Relaxed structures from a DFT study of Ba on Ga's site in Ga2O3 (R-3c)

They can include metastable forms and reference structures, such as a clean host or a free molecule. Learned potentials proposed many of the starting structures, and made any amorphous part.

A periodic cell (BaGa31O48, charge +1, net moment 2 μB), relaxed in HSE06 with forces of up to 0.16 eV/Å left:
80
Lattice="-4.9855 -8.6352 0 -9.971 0 0 -4.9855 -2.8784 -8.9624" pbc="T T T"
Ga -14.948 -8.652 -8.749
Ga -9.977 -8.481 -8.732
Ga -12.376 -4.38 -8.673
Ga -7.586 -4.414 -8.742
O -8.595 -9.591 -7.882
O -9.177 -7.003 -7.854
O -11.446 -5.836 -7.856
O -13.983 -4.872 -7.855
O -9.278 -4.465 -7.858
O -7.337 -2.659 -7.874
O -14.053 -10.102 -7.769
O -11.665 -8.795 -7.84
O -16.655 -8.696 -7.761
O -14.227 -7.251 -7.792
O -6.502 -5.712 -7.824
O -11.738 -2.752 -7.827
Ba -5.018 -2.806 -7.582
Ga -12.474 -7.229 -7.03
Ga -7.479 -7.129 -6.967
Ga -10.016 -2.938 -6.983
Ga -14.925 -5.787 -6.379
Ga -9.987 -5.781 -6.424
Ga -17.389 -10.065 -6.291
Ga -12.508 -10.046 -6.278
O -15.675 -10.199 -5.56
O -13.233 -8.498 -5.554
O -15.938 -7.193 -5.566
O -10.948 -7.213 -5.593
O -13.193 -5.928 -5.566
O -8.25 -5.889 -5.582
O -10.73 -4.206 -5.593
O -10.807 -10.144 -5.498
O -8.215 -8.49 -5.546
O -5.75 -4.278 -5.53
O -8.485 -2.892 -5.549
O -13.358 -2.844 -5.519
Ga -14.956 -8.617 -4.759
Ga -9.97 -8.625 -4.765
Ga -12.458 -4.329 -4.785
Ga -7.47 -4.332 -4.782
Ga -4.985 -2.885 -4.3
Ga -12.454 -7.192 -4.177
Ga -7.48 -7.2 -4.162
Ga -9.95 -2.882 -4.152
O -9.225 -7.321 -3.36
O -11.686 -5.619 -3.369
O -8.976 -4.338 -3.369
O -3.974 -4.291 -3.393
O -6.697 -3.038 -3.377
O -4.259 -1.311 -3.378
O -11.524 -8.609 -3.278
O -6.486 -8.639 -3.335
O -14.196 -7.332 -3.336
O -6.709 -5.679 -3.293
O -11.658 -2.978 -3.302
O -9.204 -1.305 -3.331
Ga -9.963 -5.751 -2.588
Ga -4.927 -5.723 -2.604
Ga -7.461 -1.497 -2.563
Ga -2.536 -1.427 -2.589
Ga -14.953 -8.659 -1.98
Ga -9.987 -8.651 -1.981
Ga -12.437 -4.294 -1.981
Ga -7.456 -4.334 -1.989
O -8.254 -8.768 -1.204
O -13.416 -5.734 -1.208
O -5.715 -4.446 -1.153
O -8.206 -2.79 -1.194
O -3.27 -2.748 -1.152
O -10.709 -7.064 -1.106
O -8.455 -5.77 -1.138
O -10.714 -4.453 -1.12
O -5.978 -1.441 -1.121
O -13.286 -8.777 -1.011
O -5.681 -7.126 -1.001
O -10.926 -1.396 -0.991
Ga -12.438 -7.21 -0.422
Ga -7.474 -7.177 -0.418
Ga -9.919 -2.922 -0.297
Ga -5 -2.87 -0.313

A periodic cell (BaGa31O48, net moment 1 μB), relaxed in HSE06 with forces of up to 0.17 eV/Å left:
80
Lattice="-4.9855 -8.6352 0 -9.971 0 0 -4.9855 -2.8784 -8.9624" pbc="T T T"
Ga -14.954 -8.629 -8.701
Ga -9.98 -8.538 -8.684
Ga -12.308 -4.367 -8.748
Ga -7.575 -4.363 -8.685
O -8.742 -9.656 -7.857
O -9.179 -6.994 -7.856
O -11.428 -5.811 -7.859
O -13.927 -5.036 -7.874
O -9.289 -4.432 -7.854
O -7.193 -2.726 -7.869
O -14.084 -9.988 -7.795
O -11.682 -8.777 -7.824
O -16.572 -8.67 -7.804
O -14.139 -7.117 -7.773
O -6.465 -5.723 -7.83
O -11.744 -2.764 -7.832
Ba -4.934 -2.976 -7.584
Ga -12.401 -7.213 -6.975
Ga -7.466 -7.181 -7.029
Ga -9.99 -2.846 -7.017
Ga -12.499 -10.08 -6.392
Ga -17.438 -10.023 -6.374
Ga -9.954 -5.738 -6.428
Ga -14.966 -5.831 -6.29
O -15.72 -10.209 -5.568
O -13.219 -8.508 -5.563
O -8.226 -8.468 -5.558
O -10.936 -7.184 -5.591
O -8.222 -5.882 -5.605
O -10.73 -4.193 -5.594
O -8.494 -2.881 -5.56
O -10.805 -10.162 -5.527
O -15.94 -7.232 -5.548
O -13.203 -5.914 -5.542
O -5.746 -4.307 -5.493
O -13.344 -2.833 -5.501
Ga -14.949 -8.662 -4.765
Ga -9.982 -8.642 -4.791
Ga -12.451 -4.312 -4.773
Ga -7.484 -4.326 -4.772
Ga -4.98 -2.879 -4.308
Ga -12.466 -7.188 -4.157
Ga -7.488 -7.208 -4.166
Ga -9.97 -2.892 -4.183
O -9.233 -7.318 -3.367
O -11.692 -5.613 -3.369
O -8.991 -4.342 -3.371
O -3.99 -4.29 -3.369
O -6.705 -3.041 -3.384
O -4.264 -1.307 -3.384
O -11.525 -8.62 -3.309
O -6.494 -8.643 -3.334
O -14.203 -7.327 -3.332
O -6.722 -5.68 -3.294
O -11.663 -2.979 -3.287
O -9.219 -1.308 -3.344
Ga -9.971 -5.764 -2.557
Ga -4.953 -5.731 -2.554
Ga -7.475 -1.494 -2.6
Ga -2.545 -1.418 -2.576
Ga -14.952 -8.621 -1.97
Ga -10.002 -8.628 -1.982
Ga -7.461 -4.352 -1.976
Ga -12.459 -4.296 -1.986
O -8.277 -8.775 -1.201
O -13.429 -5.719 -1.198
O -8.22 -2.783 -1.218
O -5.955 -1.47 -1.154
O -10.745 -7.065 -1.134
O -8.466 -5.761 -1.113
O -10.718 -4.454 -1.133
O -5.728 -4.453 -1.128
O -3.239 -2.737 -1.125
O -13.26 -8.77 -1.01
O -5.729 -7.113 -1.019
O -10.91 -1.386 -1.019
Ga -9.976 -2.909 -0.404
Ga -7.54 -7.216 -0.303
Ga -12.452 -7.122 -0.294
Ga -4.963 -2.895 -0.308

A periodic cell (BaGa31O48, charge -1), relaxed in HSE06 with forces of up to 0.11 eV/Å left:
80
Lattice="-4.9855 -8.6352 0 -9.971 0 0 -4.9855 -2.8784 -8.9624" pbc="T T T"
Ga -14.953 -8.639 -8.674
Ga -9.981 -8.524 -8.694
Ga -12.354 -4.364 -8.695
Ga -7.565 -4.388 -8.694
O -8.736 -9.616 -7.861
O -9.171 -6.99 -7.858
O -11.433 -5.833 -7.861
O -13.919 -4.898 -7.86
O -9.296 -4.451 -7.859
O -7.243 -2.762 -7.861
O -14.093 -10.023 -7.796
O -11.688 -8.795 -7.831
O -16.582 -8.688 -7.797
O -14.186 -7.2 -7.796
O -6.473 -5.731 -7.831
O -11.739 -2.746 -7.832
Ba -4.979 -2.883 -7.581
Ga -12.464 -7.222 -7.018
Ga -7.453 -7.189 -7.018
Ga -9.987 -2.866 -7.017
Ga -12.513 -10.086 -6.388
Ga -17.427 -10.029 -6.389
Ga -14.92 -5.802 -6.389
Ga -9.968 -5.759 -6.434
O -15.711 -10.204 -5.561
O -13.22 -8.515 -5.56
O -8.218 -8.472 -5.552
O -15.929 -7.2 -5.559
O -10.94 -7.203 -5.604
O -13.189 -5.923 -5.551
O -8.231 -5.881 -5.604
O -10.734 -4.199 -5.604
O -8.498 -2.89 -5.55
O -10.826 -10.151 -5.501
O -5.739 -4.309 -5.502
O -13.341 -2.823 -5.502
Ga -14.953 -8.639 -4.776
Ga -9.981 -8.64 -4.781
Ga -12.455 -4.309 -4.781
Ga -7.468 -4.332 -4.78
Ga -4.983 -2.881 -4.321
Ga -12.46 -7.19 -4.175
Ga -7.482 -7.202 -4.176
Ga -9.961 -2.885 -4.175
O -9.231 -7.315 -3.371
O -11.685 -5.615 -3.372
O -8.986 -4.344 -3.373
O -3.985 -4.291 -3.376
O -6.7 -3.037 -3.375
O -4.258 -1.31 -3.376
O -11.522 -8.614 -3.302
O -6.489 -8.64 -3.339
O -14.2 -7.328 -3.339
O -6.716 -5.677 -3.301
O -11.663 -2.981 -3.299
O -9.212 -1.304 -3.338
Ga -4.944 -5.734 -2.564
Ga -7.472 -1.486 -2.564
Ga -2.529 -1.421 -2.563
Ga -9.968 -5.759 -2.54
Ga -14.953 -8.638 -1.962
Ga -10.002 -8.631 -1.981
Ga -7.463 -4.354 -1.981
Ga -12.437 -4.294 -1.981
O -8.278 -8.777 -1.206
O -13.423 -5.715 -1.205
O -8.202 -2.791 -1.208
O -10.737 -7.063 -1.13
O -8.456 -5.775 -1.129
O -5.724 -4.453 -1.134
O -10.709 -4.445 -1.13
O -3.252 -2.742 -1.132
O -5.97 -1.454 -1.133
O -13.256 -8.752 -1.027
O -5.735 -7.116 -1.025
O -10.911 -1.416 -1.025
Ga -7.552 -7.227 -0.289
Ga -12.446 -7.118 -0.288
Ga -9.903 -2.935 -0.288
Ga -4.982 -2.882 -0.307

A periodic cell (BaGa31O48, net moment 1 μB), relaxed in HSE06 with forces of up to 0.26 eV/Å left:
80
Lattice="-4.9855 -8.6352 0 -9.971 0 0 -4.9855 -2.8784 -8.9624" pbc="T T T"
Ga -7.597 -4.422 -8.752
Ga -14.947 -8.643 -8.704
Ga -9.954 -8.525 -8.681
Ga -12.368 -4.36 -8.688
O -8.743 -9.682 -7.871
O -9.158 -7.001 -7.857
O -11.429 -5.824 -7.861
O -13.947 -4.874 -7.856
O -9.279 -4.46 -7.858
O -7.372 -2.66 -7.89
O -14.047 -10.103 -7.759
O -11.689 -8.803 -7.841
O -16.562 -8.713 -7.8
O -14.18 -7.215 -7.808
O -6.489 -5.713 -7.837
O -11.727 -2.762 -7.825
Ba -5.103 -2.896 -7.582
Ga -12.454 -7.212 -7.034
Ga -7.434 -7.195 -7.022
Ga -10.02 -2.928 -6.969
Ga -17.437 -10.046 -6.394
Ga -14.913 -5.796 -6.375
Ga -9.957 -5.783 -6.43
Ga -12.515 -10.027 -6.29
O -15.711 -10.211 -5.563
O -13.244 -8.488 -5.552
O -8.213 -8.479 -5.563
O -15.93 -7.194 -5.572
O -10.944 -7.213 -5.608
O -13.184 -5.921 -5.559
O -8.23 -5.888 -5.597
O -10.722 -4.215 -5.592
O -10.821 -10.144 -5.495
O -5.75 -4.306 -5.498
O -8.482 -2.884 -5.545
O -13.362 -2.842 -5.528
Ga -14.976 -8.634 -4.771
Ga -9.969 -8.631 -4.778
Ga -12.459 -4.31 -4.79
Ga -7.474 -4.338 -4.771
Ga -4.981 -2.887 -4.309
Ga -12.463 -7.185 -4.169
Ga -7.484 -7.194 -4.186
Ga -9.957 -2.88 -4.157
O -9.227 -7.312 -3.369
O -11.687 -5.614 -3.371
O -8.983 -4.339 -3.37
O -3.979 -4.293 -3.381
O -6.7 -3.032 -3.37
O -4.26 -1.305 -3.386
O -11.522 -8.61 -3.299
O -6.488 -8.634 -3.346
O -14.202 -7.324 -3.338
O -6.715 -5.679 -3.288
O -11.666 -2.977 -3.307
O -9.208 -1.303 -3.335
Ga -9.973 -5.754 -2.562
Ga -4.933 -5.727 -2.571
Ga -7.466 -1.48 -2.555
Ga -2.534 -1.417 -2.602
Ga -14.936 -8.648 -1.973
Ga -10.002 -8.634 -1.979
Ga -12.437 -4.297 -1.982
Ga -7.455 -4.33 -1.987
O -8.261 -8.764 -1.217
O -13.418 -5.716 -1.196
O -8.206 -2.786 -1.201
O -3.275 -2.744 -1.158
O -10.721 -7.063 -1.115
O -8.461 -5.762 -1.134
O -5.726 -4.466 -1.128
O -10.708 -4.439 -1.134
O -5.969 -1.451 -1.129
O -13.256 -8.757 -1.023
O -5.702 -7.127 -1.03
O -10.926 -1.399 -1.008
Ga -7.481 -7.168 -0.428
Ga -12.445 -7.134 -0.296
Ga -9.908 -2.929 -0.29
Ga -5.002 -2.891 -0.311

A periodic cell (BaGa31O48, charge +3), relaxed in DD-RSH-CAM with forces of up to 0.14 eV/Å left:
80
Lattice="-4.9855 -8.6352 0 -9.971 0 0 -4.9855 -2.8784 -8.9624" pbc="T T T"
Ga -7.604 -4.495 -8.829
Ga -9.98 -8.557 -8.707
Ga -12.191 -4.211 -8.7
Ga -14.93 -8.592 -8.646
O -8.748 -9.891 -7.894
O -9.187 -7.037 -7.874
O -11.461 -5.752 -7.861
O -9.233 -4.472 -7.877
O -11.511 -2.62 -7.937
O -13.951 -10.019 -7.814
O -11.684 -8.792 -7.803
O -16.606 -8.624 -7.843
O -14.2 -6.923 -7.802
O -6.421 -5.664 -7.827
O -7.174 -2.822 -7.837
Ba -5.236 -2.884 -7.698
Ga -12.44 -7.173 -7.015
Ga -7.467 -7.135 -7.005
O -13.455 -3.917 -7.037
Ga -9.898 -2.892 -7
Ga -17.274 -9.945 -6.558
Ga -9.967 -5.782 -6.433
Ga -12.541 -9.974 -6.271
Ga -14.982 -5.849 -6.204
O -13.16 -3.118 -5.94
O -15.688 -10.209 -5.583
O -8.217 -8.543 -5.616
O -10.96 -7.217 -5.612
O -8.238 -5.919 -5.609
O -10.684 -4.227 -5.599
O -8.472 -2.872 -5.569
O -10.823 -10.201 -5.525
O -13.287 -8.457 -5.547
O -15.976 -7.243 -5.536
O -13.215 -5.931 -5.548
O -5.784 -4.28 -5.49
Ga -9.963 -8.663 -4.834
Ga -14.997 -8.664 -4.72
Ga -12.364 -4.437 -4.711
Ga -7.54 -4.37 -4.746
Ga -12.488 -7.248 -4.161
Ga -7.508 -7.226 -4.173
Ga -9.973 -2.891 -4.19
Ga -5.163 -2.92 -4.198
O -4.269 -1.379 -3.488
O -9.239 -7.356 -3.379
O -4.018 -4.289 -3.428
O -11.726 -3.011 -3.394
O -6.523 -8.67 -3.331
O -11.539 -8.647 -3.297
O -14.241 -7.338 -3.303
O -11.728 -5.662 -3.35
O -6.76 -5.679 -3.295
O -9.017 -4.335 -3.344
O -6.811 -3.034 -3.303
O -9.251 -1.321 -3.309
Ga -2.592 -1.453 -2.669
Ga -9.987 -5.781 -2.553
Ga -4.991 -5.722 -2.588
Ga -7.527 -1.45 -2.507
Ga -14.994 -8.645 -1.978
Ga -10.008 -8.624 -2.004
Ga -12.493 -4.333 -1.995
Ga -7.505 -4.298 -1.937
O -8.271 -8.799 -1.193
O -10.703 -7.042 -1.156
O -13.483 -5.743 -1.18
O -10.774 -4.473 -1.157
O -3.287 -2.779 -1.202
O -5.938 -1.464 -1.168
O -8.504 -5.699 -1.089
O -5.758 -4.475 -1.135
O -13.263 -8.777 -0.982
O -5.781 -7.171 -0.964
O -8.249 -2.712 -1.026
O -10.898 -1.421 -0.967
Ga -7.597 -7.162 -0.38
Ga -12.42 -7.131 -0.404
Ga -10.007 -3 -0.387
Ga -5.011 -2.921 -0.318

A periodic cell (BaGa31O48, charge +3), relaxed in DD-RSH-CAM with forces of up to 0.22 eV/Å left:
80
Lattice="-4.9855 -8.6352 0 -9.971 0 0 -4.9855 -2.8784 -8.9624" pbc="T T T"
Ga -7.697 -4.319 -8.787
Ga -12.164 -4.21 -8.777
Ga -14.957 -8.513 -8.723
Ga -9.959 -8.546 -8.659
O -12.488 -11.179 -7.962
O -11.546 -2.62 -7.952
O -8.726 -9.782 -7.941
O -9.193 -6.994 -7.872
O -11.497 -5.745 -7.862
O -6.48 -5.57 -7.869
O -9.319 -4.466 -7.851
O -11.687 -8.754 -7.823
O -16.565 -8.538 -7.834
O -14.216 -6.835 -7.774
Ba -5.203 -2.985 -7.713
O -14.188 -9.903 -7.589
Ga -12.439 -7.191 -7.008
Ga -7.458 -7.047 -7.049
O -13.184 -4.082 -6.868
Ga -9.976 -2.945 -6.923
Ga -17.292 -9.846 -6.628
Ga -9.977 -5.797 -6.428
Ga -12.499 -10.05 -6.306
Ga -14.938 -5.899 -6.133
O -13.093 -3.185 -5.951
O -15.754 -10.238 -5.583
O -13.262 -8.524 -5.556
O -8.221 -8.515 -5.621
O -10.948 -7.237 -5.613
O -8.232 -5.91 -5.615
O -10.784 -10.252 -5.542
O -15.973 -7.263 -5.532
O -13.194 -6.01 -5.46
O -10.713 -4.259 -5.546
O -5.74 -4.317 -5.48
O -8.488 -2.912 -5.54
Ga -9.95 -8.693 -4.861
Ga -14.987 -8.707 -4.749
Ga -7.518 -4.389 -4.739
Ga -12.364 -4.508 -4.6
Ga -12.481 -7.297 -4.156
Ga -7.499 -7.248 -4.194
Ga -9.967 -2.929 -4.155
Ga -5.155 -2.935 -4.173
O -4.243 -1.402 -3.519
O -6.51 -8.684 -3.358
O -9.238 -7.365 -3.397
O -4.009 -4.296 -3.418
O -11.523 -8.684 -3.315
O -14.224 -7.366 -3.313
O -11.716 -5.713 -3.303
O -6.76 -5.696 -3.288
O -9.009 -4.365 -3.312
O -6.811 -3.059 -3.311
O -11.71 -3.042 -3.348
O -9.246 -1.347 -3.333
Ga -2.575 -1.455 -2.655
Ga -9.983 -5.815 -2.578
Ga -4.982 -5.755 -2.555
Ga -7.527 -1.473 -2.535
Ga -14.972 -8.655 -2.018
Ga -10.018 -8.623 -2.034
Ga -12.488 -4.293 -1.936
Ga -7.504 -4.308 -1.924
O -8.283 -8.785 -1.291
O -10.71 -7.036 -1.151
O -13.464 -5.706 -1.207
O -3.282 -2.733 -1.166
O -5.917 -1.483 -1.204
O -5.758 -4.474 -1.129
O -10.747 -4.443 -1.148
O -13.242 -8.787 -1.021
O -5.707 -7.135 -1.046
O -8.49 -5.728 -1.044
O -8.266 -2.705 -1.041
O -10.918 -1.372 -1.015
Ga -7.478 -7.177 -0.509
Ga -12.457 -7.123 -0.422
Ga -10.052 -2.93 -0.383
Ga -5.003 -2.931 -0.314

A periodic cell (BaGa31O48, charge +2, net moment 1 μB), relaxed in DD-RSH-CAM with forces of up to 0.14 eV/Å left:
80
Lattice="-4.9855 -8.6352 0 -9.971 0 0 -4.9855 -2.8784 -8.9624" pbc="T T T"
Ga -7.647 -4.335 -8.798
Ga -14.941 -8.52 -8.712
Ga -9.945 -8.518 -8.681
Ga -12.227 -4.259 -8.634
O -12.508 -11.178 -7.962
O -8.695 -9.734 -7.965
O -9.135 -7 -7.873
O -11.421 -5.815 -7.859
O -9.274 -4.475 -7.866
O -11.555 -2.637 -7.918
O -11.672 -8.76 -7.821
O -16.526 -8.565 -7.795
O -14.189 -6.901 -7.801
O -6.427 -5.577 -7.835
O -14.161 -9.946 -7.615
Ba -5.204 -2.879 -7.644
O -13.401 -4.318 -7.06
Ga -12.43 -7.2 -6.997
Ga -7.415 -7.08 -7.024
Ga -9.963 -2.96 -6.932
Ga -17.295 -9.921 -6.625
Ga -9.959 -5.82 -6.44
Ga -12.519 -10.042 -6.3
Ga -14.907 -5.806 -6.213
O -13.229 -3.316 -6.034
O -15.746 -10.233 -5.559
O -8.2 -8.548 -5.605
O -10.93 -7.249 -5.6
O -8.23 -5.924 -5.603
O -10.683 -4.263 -5.581
O -10.82 -10.217 -5.503
O -13.263 -8.525 -5.547
O -15.943 -7.205 -5.535
O -13.186 -6.043 -5.461
O -8.489 -2.907 -5.536
O -5.794 -4.3 -5.45
Ga -14.99 -8.671 -4.753
Ga -9.939 -8.687 -4.839
Ga -12.389 -4.46 -4.731
Ga -7.54 -4.385 -4.722
Ga -7.491 -7.233 -4.194
Ga -9.976 -2.9 -4.163
Ga -5.167 -2.938 -4.199
Ga -12.476 -7.277 -4.147
O -4.269 -1.398 -3.5
O -9.234 -7.356 -3.388
O -4.017 -4.291 -3.434
O -11.728 -3.016 -3.384
O -11.533 -8.659 -3.277
O -6.512 -8.67 -3.349
O -14.228 -7.361 -3.313
O -11.71 -5.662 -3.35
O -6.768 -5.688 -3.27
O -9.014 -4.346 -3.317
O -6.812 -3.036 -3.278
O -9.246 -1.339 -3.31
Ga -2.595 -1.444 -2.671
Ga -9.992 -5.795 -2.582
Ga -4.976 -5.74 -2.577
Ga -7.53 -1.453 -2.471
Ga -14.971 -8.649 -2.001
Ga -10.034 -8.624 -2.007
Ga -12.481 -4.293 -2.002
Ga -7.494 -4.292 -1.913
O -8.282 -8.779 -1.293
O -13.451 -5.703 -1.238
O -10.752 -4.435 -1.155
O -3.264 -2.731 -1.179
O -10.714 -7.025 -1.148
O -8.487 -5.727 -1.06
O -5.74 -4.461 -1.13
O -5.951 -1.457 -1.134
O -13.256 -8.782 -1.018
O -5.709 -7.121 -1.049
O -8.263 -2.714 -1.012
O -10.914 -1.367 -0.978
Ga -7.479 -7.17 -0.507
Ga -12.462 -7.133 -0.441
Ga -10.039 -2.935 -0.361
Ga -4.989 -2.904 -0.31

A periodic cell (BaGa31O48, charge +1, net moment 2 μB), relaxed in DD-RSH-CAM with forces of up to 0.14 eV/Å left:
80
Lattice="-4.9855 -8.6352 0 -9.971 0 0 -4.9855 -2.8784 -8.9624" pbc="T T T"
Ga -10.001 -8.471 -8.751
Ga -7.586 -4.443 -8.76
Ga -14.955 -8.657 -8.711
Ga -12.376 -4.38 -8.687
O -8.646 -9.599 -7.872
O -9.182 -7.008 -7.861
O -11.443 -5.829 -7.858
O -13.985 -4.868 -7.866
O -9.271 -4.465 -7.863
O -7.302 -2.699 -7.866
O -14.026 -10.109 -7.795
O -11.674 -8.798 -7.834
O -16.681 -8.724 -7.787
O -14.216 -7.233 -7.792
O -6.5 -5.728 -7.83
O -11.74 -2.748 -7.826
Ba -5.004 -2.83 -7.547
Ga -12.468 -7.217 -7.019
Ga -7.477 -7.15 -6.975
Ga -10.003 -2.927 -6.989
Ga -14.925 -5.802 -6.382
Ga -9.981 -5.776 -6.431
Ga -17.365 -10.06 -6.291
Ga -12.52 -10.028 -6.28
O -15.66 -10.196 -5.558
O -8.214 -8.494 -5.55
O -15.939 -7.203 -5.568
O -10.948 -7.208 -5.598
O -13.19 -5.921 -5.565
O -8.244 -5.892 -5.594
O -10.724 -4.2 -5.602
O -8.479 -2.888 -5.556
O -10.815 -10.14 -5.498
O -13.237 -8.486 -5.548
O -5.745 -4.289 -5.525
O -13.346 -2.832 -5.511
Ga -9.975 -8.625 -4.762
Ga -12.45 -4.32 -4.779
Ga -7.467 -4.336 -4.781
Ga -14.954 -8.615 -4.739
Ga -4.984 -2.884 -4.3
Ga -12.455 -7.184 -4.177
Ga -7.481 -7.2 -4.173
Ga -9.946 -2.881 -4.161
O -9.224 -7.32 -3.364
O -11.684 -5.616 -3.367
O -8.977 -4.338 -3.374
O -3.973 -4.294 -3.391
O -6.699 -3.036 -3.38
O -4.258 -1.308 -3.376
O -11.521 -8.607 -3.285
O -6.486 -8.638 -3.333
O -14.199 -7.327 -3.33
O -6.712 -5.676 -3.301
O -11.656 -2.979 -3.303
O -9.204 -1.3 -3.327
Ga -9.961 -5.752 -2.567
Ga -4.932 -5.721 -2.601
Ga -7.46 -1.492 -2.563
Ga -2.533 -1.427 -2.587
Ga -14.955 -8.652 -1.971
Ga -9.982 -8.648 -1.988
Ga -12.438 -4.303 -1.987
Ga -7.463 -4.329 -2.001
O -8.254 -8.772 -1.196
O -13.424 -5.737 -1.2
O -5.722 -4.44 -1.158
O -8.206 -2.784 -1.199
O -3.274 -2.753 -1.158
O -10.699 -7.066 -1.111
O -8.461 -5.758 -1.14
O -10.718 -4.46 -1.116
O -5.98 -1.439 -1.123
O -13.283 -8.76 -1.002
O -5.704 -7.126 -0.99
O -10.925 -1.401 -0.991
Ga -12.417 -7.192 -0.4
Ga -7.51 -7.169 -0.397
Ga -9.916 -2.937 -0.295
Ga -5.003 -2.867 -0.308

A periodic cell (BaGa31O48, net moment 1 μB), relaxed in DD-RSH-CAM with forces of up to 0.13 eV/Å left:
80
Lattice="-4.9855 -8.6352 0 -9.971 0 0 -4.9855 -2.8784 -8.9624" pbc="T T T"
Ga -12.286 -4.353 -8.765
Ga -14.949 -8.621 -8.684
Ga -9.977 -8.537 -8.692
Ga -7.574 -4.359 -8.693
O -8.743 -9.66 -7.867
O -9.182 -6.993 -7.856
O -11.434 -5.806 -7.862
O -13.913 -5 -7.871
O -9.287 -4.437 -7.856
O -7.189 -2.725 -7.877
O -14.086 -9.992 -7.795
O -11.684 -8.775 -7.826
O -16.575 -8.67 -7.804
O -14.143 -7.09 -7.794
O -6.46 -5.721 -7.826
O -11.737 -2.761 -7.832
Ba -4.943 -2.965 -7.567
Ga -12.411 -7.216 -6.981
Ga -7.469 -7.182 -7.022
Ga -9.986 -2.85 -7.012
Ga -12.508 -10.078 -6.398
Ga -17.432 -10.02 -6.381
Ga -9.958 -5.741 -6.433
Ga -14.975 -5.847 -6.29
O -15.717 -10.21 -5.567
O -13.226 -8.505 -5.567
O -8.229 -8.47 -5.559
O -10.941 -7.187 -5.597
O -13.208 -5.914 -5.55
O -8.225 -5.884 -5.605
O -10.731 -4.194 -5.597
O -8.494 -2.884 -5.56
O -10.816 -10.16 -5.52
O -15.945 -7.24 -5.545
O -5.745 -4.318 -5.486
O -13.34 -2.831 -5.499
Ga -14.95 -8.665 -4.755
Ga -9.987 -8.642 -4.786
Ga -12.451 -4.311 -4.768
Ga -7.484 -4.331 -4.766
Ga -4.981 -2.879 -4.309
Ga -12.467 -7.189 -4.168
Ga -7.489 -7.211 -4.169
Ga -9.969 -2.893 -4.186
O -9.235 -7.318 -3.369
O -11.693 -5.614 -3.373
O -8.991 -4.343 -3.368
O -3.989 -4.293 -3.37
O -6.709 -3.044 -3.381
O -4.264 -1.304 -3.384
O -11.525 -8.62 -3.31
O -6.493 -8.647 -3.331
O -14.204 -7.33 -3.333
O -6.724 -5.681 -3.293
O -11.664 -2.981 -3.29
O -9.217 -1.309 -3.341
Ga -4.952 -5.734 -2.55
Ga -7.473 -1.494 -2.595
Ga -2.546 -1.42 -2.572
Ga -9.973 -5.765 -2.548
Ga -14.952 -8.625 -1.967
Ga -9.998 -8.625 -1.99
Ga -7.462 -4.351 -1.978
Ga -12.46 -4.297 -1.993
O -8.276 -8.777 -1.203
O -13.428 -5.716 -1.201
O -8.217 -2.781 -1.206
O -5.947 -1.471 -1.16
O -10.742 -7.063 -1.132
O -8.466 -5.76 -1.111
O -10.723 -4.46 -1.137
O -5.726 -4.454 -1.127
O -3.237 -2.735 -1.125
O -13.256 -8.77 -1.007
O -5.73 -7.114 -1.02
O -10.901 -1.395 -1.011
Ga -9.976 -2.929 -0.395
Ga -7.544 -7.216 -0.298
Ga -12.446 -7.114 -0.289
Ga -4.959 -2.896 -0.302

A periodic cell (BaGa31O48, charge -1), relaxed in DD-RSH-CAM with forces of up to 0.11 eV/Å left:
80
Lattice="-4.9855 -8.6352 0 -9.971 0 0 -4.9855 -2.8784 -8.9624" pbc="T T T"
Ga -14.953 -8.638 -8.667
Ga -9.977 -8.527 -8.698
Ga -12.359 -4.366 -8.7
Ga -7.565 -4.383 -8.699
O -8.73 -9.626 -7.881
O -9.177 -6.993 -7.855
O -11.433 -5.826 -7.857
O -13.931 -4.899 -7.88
O -9.291 -4.454 -7.855
O -7.237 -2.752 -7.88
O -14.097 -10.027 -7.8
O -11.687 -8.791 -7.829
O -16.584 -8.683 -7.8
O -14.18 -7.201 -7.799
O -6.477 -5.732 -7.829
O -11.737 -2.749 -7.829
Ba -4.985 -2.883 -7.572
Ga -12.461 -7.221 -7.017
Ga -7.454 -7.187 -7.017
Ga -9.988 -2.868 -7.016
Ga -12.519 -10.085 -6.395
Ga -17.423 -10.024 -6.395
Ga -14.919 -5.808 -6.395
Ga -9.967 -5.76 -6.436
O -15.709 -10.202 -5.562
O -13.223 -8.514 -5.562
O -8.219 -8.472 -5.554
O -15.929 -7.203 -5.561
O -10.942 -7.202 -5.6
O -13.19 -5.922 -5.554
O -8.231 -5.884 -5.601
O -10.732 -4.198 -5.601
O -8.496 -2.891 -5.553
O -10.835 -10.146 -5.487
O -5.738 -4.319 -5.488
O -13.332 -2.818 -5.488
Ga -14.953 -8.639 -4.771
Ga -9.982 -8.637 -4.774
Ga -12.452 -4.31 -4.774
Ga -7.47 -4.334 -4.773
Ga -4.983 -2.881 -4.317
Ga -12.461 -7.19 -4.179
Ga -7.482 -7.203 -4.18
Ga -9.96 -2.884 -4.179
O -9.232 -7.313 -3.371
O -11.683 -5.615 -3.372
O -8.986 -4.345 -3.373
O -3.979 -4.293 -3.376
O -6.704 -3.041 -3.375
O -4.26 -1.305 -3.376
O -11.523 -8.616 -3.297
O -6.489 -8.64 -3.339
O -14.201 -7.328 -3.338
O -6.714 -5.678 -3.297
O -11.662 -2.979 -3.295
O -9.211 -1.304 -3.339
Ga -4.937 -5.731 -2.562
Ga -7.473 -1.492 -2.561
Ga -2.534 -1.417 -2.561
Ga -9.967 -5.759 -2.534
Ga -14.953 -8.638 -1.962
Ga -10.006 -8.632 -1.984
Ga -7.461 -4.359 -1.983
Ga -12.435 -4.289 -1.983
O -8.284 -8.778 -1.211
O -13.421 -5.709 -1.211
O -8.199 -2.797 -1.215
O -10.739 -7.062 -1.129
O -8.457 -5.778 -1.127
O -5.72 -4.454 -1.129
O -10.707 -4.444 -1.129
O -3.252 -2.738 -1.127
O -5.973 -1.456 -1.127
O -13.257 -8.752 -1.027
O -5.733 -7.117 -1.026
O -10.912 -1.415 -1.025
Ga -7.551 -7.228 -0.294
Ga -12.446 -7.117 -0.294
Ga -9.903 -2.934 -0.294
Ga -4.982 -2.881 -0.297
